Computed values

## monoclinic PtRuNiSi3 (space group Pm, no. 6)
r²SCAN results
density of states within about 0.4 eV of the Fermi level: 0.272 states/eV per atom

## Y8Te3Se (space group Amm2)
r²SCAN results
density of states within about 0.4 eV of the Fermi level: 0.741 states/eV per atom
shear modulus (Hill average): 34.36 GPa
Young's modulus (Hill average): 87.30 GPa
Poisson's ratio (Hill average): 0.270
longitudinal speed of sound in a polycrystal: 4.241 km/s
transverse speed of sound in a polycrystal: 2.379 km/s

## Sc3Hf2TaPt6 (space group Cmmm)
HSE06 results
density of states within about 0.4 eV of the Fermi level: 0.564 states/eV per atom

## TiNi (space group P$\bar{3}$, trigonal), +1% isotropic strain within the (0001) plane
r²SCAN results
density of states within about 0.4 eV of the Fermi level: 1.108 states/eV per atom
energy relative to the unstrained cell: 1.446 meV/atom
mean in-plane stress, positive in tension: 1.615 GPa

## Sn$_2$GeTeSe$_3$ (space group P1, triclinic), ordered P1 structure with 42% unlike-atom pairs
LDA results
density of states within about 0.4 eV of the Fermi level: 0.360 states/eV per atom

## AuMn$_3$Ta$_2$ (space group P6$_3$/mmc, hexagonal)
r²SCAN results
density of states within about 0.4 eV of the Fermi level: 0.838 states/eV per atom
shear modulus (Hill average): 103.0 GPa
Young's modulus (Hill average): 272.8 GPa
elastic constant C11: 417.9 GPa
elastic constant C12: 175.2 GPa
elastic constant C13: 190.3 GPa

## La2NiGa10 (space group I4/mmm)
SOGGA results
density of states within about 0.4 eV of the Fermi level: 0.267 states/eV per atom

## PtMnTe (space group R3m, rhombohedral)
OFR2 results
density of states within about 0.4 eV of the Fermi level: 0.233 states/eV per atom
largest spin moment on one atom: 4.155 μB

## V$_4$Se$_7$S (space group P3m1, trigonal), non-spin-polarized
optB88-vdW results
density of states within about 0.4 eV of the Fermi level: 0.685 states/eV per atom

## SnCo$_2$Sc (space group Pm$\bar{3}$m, cubic)
r²SCAN results
density of states within about 0.4 eV of the Fermi level: 0.468 states/eV per atom
spin polarisation near the Fermi level: -5.05 %
largest spin moment on one atom: 1.094 μB
measured: SnCo2Sc (Fm-3m): ordered moment = 0.55 μB (for Co, magnetization at 5 K)

## AgTi (space group Imma, orthorhombic)
HSE06 results
density of states within about 0.4 eV of the Fermi level: 0.663 states/eV per atom
spin polarisation near the Fermi level: 9.51 %
largest spin moment on one atom: 1.521 μB

## TiW3S6Se2 (space group R-3m)
HSE06 results
density of states within about 0.4 eV of the Fermi level: 0.396 states/eV per atom

## V8N (space group P42/mnm)
HISS results
density of states within about 0.4 eV of the Fermi level: 0.627 states/eV per atom

## lanthanum orthoferrite (space group Pnma, orthorhombic)
r²SCAN results
density of states within about 0.4 eV of the Fermi level: 0.340 states/eV per atom
spin polarisation near the Fermi level: -40.79 %
largest spin moment on one atom: 3.638 μB
measured: ordered moment = 4.6 μB (for Fe)

## Y3FeInS7 (space group P63), on the lattice of La3FeInS7
SCAN+rVV10 results
density of states within about 0.4 eV of the Fermi level: 0.260 states/eV per atom
spin polarisation near the Fermi level: -99.99 %
largest spin moment on one atom: 3.486 μB

## Au$_2$Cr (space group Pnma, orthorhombic), at 6 GPa
TASK results
density of states within about 0.4 eV of the Fermi level: 0.399 states/eV per atom
largest spin moment on one atom: 3.989 μB

## Pb$_3$ZnLa$_5$ (space group P6$_3$/mcm, hexagonal)
PBEsol results
density of states within about 0.4 eV of the Fermi level: 1.134 states/eV per atom

## Pd$_8$Co$_2$MnFe (space group P$\bar{3}$1m, trigonal)
HSE06 results
density of states within about 0.4 eV of the Fermi level: 0.458 states/eV per atom
spin polarisation near the Fermi level: -45.15 %
largest spin moment on one atom: 4.303 μB

## CoFeCr$_6$B$_4$ (space group Amm2, orthorhombic), +1.6% isotropic strain within the (001) plane
N12 results
density of states within about 0.4 eV of the Fermi level: 0.837 states/eV per atom

## In$_2$Sb$_2$B$_3$N$_7$ (space group Imm2, orthorhombic), lattice fixed to that of In$_2$Al$_2$B$_3$N$_7$
BEEF-vdW results
density of states within about 0.4 eV of the Fermi level: 0.101 states/eV per atom

## W$_3$TaSe$_8$ (space group Pmm2, orthorhombic)
LDA results
density of states within about 0.4 eV of the Fermi level: 0.291 states/eV per atom

## Ru$_3$SrBa$_2$O$_9$ (space group R$\bar{3}$m, rhombohedral), at 6 GPa
OFR2 results
density of states within about 0.4 eV of the Fermi level: 0.593 states/eV per atom

## Rh$_3$PO$_7$ (space group R3m, rhombohedral)
optB88-vdW results
remark: doubtful: the average over energy may be far from the value at the Fermi level itself, and can even change the other way
density of states within about 0.4 eV of the Fermi level: 0.510 states/eV per atom

## Pd10AlGaAs2 (space group I4/mmm)
HSE06 results
density of states within about 0.4 eV of the Fermi level: 0.129 states/eV per atom
shear modulus (Hill average): 69.04 GPa
Young's modulus (Hill average): 182.3 GPa
elastic constant C11: 280.8 GPa
elastic constant C12: 101.3 GPa
elastic constant C13: 127.2 GPa

## Zn$_2$Mg$_4$STe$_5$ (space group P3m1, trigonal)
PBEsol results
density of states within about 0.4 eV of the Fermi level: 0.190 states/eV per atom

## NaLuTe2 (space group P-6m2)
r²SCAN results
density of states within about 0.4 eV of the Fermi level: 0.408 states/eV per atom
energy relative to the P63/mmc order: 297.6 meV/atom

## HfNb3In2 (space group P1), -1% biaxial strain in the (001) plane
HSE06 results
density of states within about 0.4 eV of the Fermi level: 0.531 states/eV per atom
energy relative to the unstrained cell: 2.858 meV/atom
mean in-plane stress, positive in tension: -2.289 GPa

## Ni$_7$LaO$_{12}$ (space group Im$\bar{3}$, cubic), at 9 GPa
PBEsol results
density of states within about 0.4 eV of the Fermi level: 0.662 states/eV per atom
spin polarisation near the Fermi level: -18.18 %
largest spin moment on one atom: 0.425 μB

## Pt$_9$RuW$_2$ (space group P4/mmm, tetragonal)
LDA results
density of states within about 0.4 eV of the Fermi level: 1.138 states/eV per atom

## PdMoWV (space group P4mm, tetragonal), ordered P4mm structure with 43% unlike-atom pairs
PBEsol results
density of states within about 0.4 eV of the Fermi level: 0.685 states/eV per atom
energy relative to the I4mm order: -32.26 meV/atom

## C20H20AsF6O4S12 (space group P-1), at 4 GPa
r2SCAN+D3(BJ) results
density of states within about 0.4 eV of the Fermi level: 0.062 states/eV per atom

## W5S6 (space group P-31c)
PBEsol results
density of states within about 0.4 eV of the Fermi level: 0.548 states/eV per atom